First-principles data

[HSE06 hybrid DFT] Y4Ga2O9 (space group P21/c): calculated lowest direct bandgap = 5.33 eV, calculated band-gap energy (incl. SOC) = 5.33 eV
[r2SCAN meta-GGA] FeZn2 (space group P4/mmm) (remark: the magnetic order is undecided): maximum magnetic moment on an individual atom = 2.41 Bohr magnetons, magnetic polarization J = 0.51 T, abs((N_↑ − N_↓)/(N_↑ + N_↓)) at EF = 35 %, FM stabilisation energy against the most favourable competing order = 1 meV per magnetic atom
[r2SCAN meta-GGA] OsRh31Ge16 (space group Pm): K0 = 225 GPa
[r2SCAN meta-GGA] NbSi2 (niobium disilicide) (space group Fddd): V/N = 14.6 A^3/atom [experimental value: NbSi2 (P6222): volume 14.60 Å³/atom (diffraction)]